DFT results

crystal, space group, system, theory, cell volume per atom [Å^3/atom], expt.
silver indium selenide, R-3m, "ε_[1-100] = +0.75%, uniaxial", LDA, 21, unstrained AgInSe2 (I-42d): volume 27.27 Å³/atom (diffraction)
Ti4GaSn, P-6m2, -, optB88-vdW, 17, -
zinc germanate, Cmmm, -, r2SCAN, 10, Zn2GeO4 (R-3): volume 13.41 Å³/atom (diffraction)
YSH, P-6m2, -, PET-OMat-S (machine-learned potential), 15, -